Calculations on NbO(AsO4) [Pnma] with DFT (r2SCAN) yield a volume of 15.8 Å3/atom.
Calculations on CrSn₆Ge₆Te₁₃ [P1] with DFT (r2SCAN) yield a volume of 30.9 Å3/atom.
With DFT (r2SCAN), we obtain for CaCe₄N₆ [C2/m] a volume of 17.1 Å3/atom.
Calculations on Ti₅TaAlSnO [Pmn2₁] with DFT (r2SCAN) yield a volume of 15.7 Å3/atom.
Calculations on Th₃Be₂GaSi₄ [P3̄m1] with DFT (r2SCAN) yield a volume of 19.7 Å3/atom.
Calculations on NaHg2GaSe4 [I-4] with hybrid DFT (HSE06) yield a volume of 28.3 Å3/atom.
Calculations on Ag₁₅Hg₂Al₁₅O₃₂ [C2/m] with DFT (r2SCAN) yield a volume of 11.3 Å3/atom.
With DFT (r2SCAN), we obtain for ordered CaSe₀.₅S₀.₅ [P6₃/mmc] a volume of 24.7 Å3/atom.
With r²SCAN+rVV10, we obtain for MnIn₃₁As₃₁Te [R3m] a volume of 28.2 Å3/atom.
Calculations on MnB [Cmcm] with DFT (PBEsol) yield a volume of 8.1 Å3/atom. Experiment gives MnB (Pnma) a volume of 8.58 Å³/atom (diffraction).
With DFT (r2SCAN), we obtain for CaCoN [P4/mmm] a volume of 15.0 Å3/atom.
With DFT (PBEsol), we obtain for La₃Y₃IrGa₂ [P6̄2m] a volume of 26.7 Å3/atom.
With r²SCAN+rVV10, we obtain for NaCl-type SnAs a volume of 23.4 Å3/atom.
Calculations on NiAs-type PtBi [P63/mmc] with r²SCAN+rVV10 yield a volume of 22.7 Å3/atom. As measured, it has a volume of 22.13 Å³/atom (diffraction).
With r²SCAN+D4, we obtain for Bi₂GeS₄ [R3̄m] a volume of 24.6 Å3/atom.
With DFT (r2SCAN), we obtain for V₃Au [P4/nmm] a volume of 14.6 Å3/atom. As measured, V3Au (Pm-3m) has a volume of 15.57 Å³/atom (diffraction).